First-principles data

compound & space group & system & theory & remark & result & expt. \\
\hline
tetragonal Al$_{4}$C$_{2}$SSe & I$\bar{4}$ & under +1.8% shear between [100] and [001] & PBEsol & - & lowest optical-branch frequency at the BZ center (negative for an imaginary mode) 157.3 cm-1; relative permittivity ε$_{r}$ (electronic contribution, averaged over directions) 7.079; isotropically averaged refractive index n(λ → ∞) 2.661 & - \\
stannite Cu2CdSiTe4 & I-42m & -3% uniaxial strain along [100], other dimensions held & PBEsol & - & strain energy per atom 6.063 meV per atom; longitudinal stress in uniaxial tension (+) or compression (−) -2.410 GPa & - \\
hexagonal YAl$_{2}$ & P6/mmm & (0001) in-plane biaxial strain of -2% & HSE06 & - & lowest optical-branch frequency at the BZ center (negative for an imaginary mode) 154.1 cm-1 & - \\
trigonal Ni$_{9}$In$_{2}$Sb & P$\bar{3}$m1 & - & PET-OMat-S (machine-learned potential) & - & isotropic aggregate V$_{S}$ 2.675 km/s; Debye temperature (elastic) 379.8 K & - \\
monoclinic Ca$_{2}$V$_{2}$O$_{7}$ & C2/m & - & PBEsol & - & lowest optical-branch frequency at the BZ center (negative for an imaginary mode) 117.7 cm-1; relative permittivity ε$_{r}$ (electronic contribution, averaged over directions) 3.772; isotropically averaged refractive index n(λ → ∞) 1.942 & - \\
ScNbS4 & P2/c & - & PBEsol & doubtful: the gap is so narrow that the bands may be crossed or inverted & computed E$_{g}$^dir 0.163 eV & - \\
Mn$_{2}$AlB$_{2}$ MAB phase & - & under uniaxial strain of -2% in the [100] direction & r²SCAN+rVV10 & - & volume per atom 8.8 Å^3/atom & unstrained Mn2AlB2 (Cmmm): volume 9.35 Å³/atom (diffraction) \\
hexagonal YAlGe & P$\bar{6}$m2 & - & GAM & doubtful: it relaxed to a cell whose proportions differ from the given one's by over 8% & volume per atom 19.7 Å^3/atom & YAlGe (Cmcm): volume 20.31 Å³/atom (diffraction) \\
monoclinic In$_{2}$Al$_{2}$SbAs$_{3}$ & Cm & - & SCAN+rVV10 & - & CBM effective mass 0.07 m0 & - \\
monoclinic Na$_{2}$LaScSeS$_{3}$ & Pm & (010) in-plane biaxial strain of -1% & HSE06 & - & computed E$_{g}$^dir 2.816 eV; strain energy per atom 1.381 meV per atom; mean in-plane stress σ$_{∥}$ (positive = tensile) -0.951 GPa & - \\
tetragonal NiCu$_{4}$ & I4/m & - & r²SCAN+rVV10 & - & volume per atom 11.0 Å^3/atom & - \\
MgLaAu2Zn2 & #164 & - & rev-vdW-DF2 & - & volume per atom 20.4 Å^3/atom & - \\
tetragonal BeZnSe$_{2}$ & P$\bar{4}$m2 & under uniaxial strain of +2% in the [001] direction & r2SCAN & - & strain averaged over the two transverse directions -0.642 % & - \\
hexagonal VSn & P6/mmm & - & N12-SX & - & computed E$_{g}$ 0.00 eV & - \\
hexagonal Ca$_{3}$SeC$_{3}$ & P$\bar{6}$m2 & - & WC & - & bulk elastic modulus 63 GPa & - \\
orthorhombic LaYCo & Immm & under uniaxial strain of +0.8% in the [100] direction & r2SCAN & - & lattice constant a 3.648 Å; length of lattice vector b 7.231 Å; unit-cell edge length c 11.90 Å; volumetric mass density 6.068 g/cm3; avg. NN distance r$_{NN}$ 2.688 Å; shortest bond length from La to its first coordination sphere 2.617 Å & - \\